DFT results

- tetragonal VRhCoZn (space group I-4m2, tetragonal), 20 GPa: HSE06 (remark: without LO-TO splitting) highest optical phonon frequency at Γ 295 1/cm
- LaTiN2 (space group R-3m): PBEsol bulk modulus K 194 GPa
- tetragonal Ba2Fe2OS2F2 (space group I4/mmm, tetragonal): HSE06 volume per atom 18.2 Å³ per atom [experimental value: volume 18.03 Å³/atom (diffraction)]
- trigonal MgHg2Zn3S6 (space group P3m1, trigonal): HSE06 me* 0.17 m_0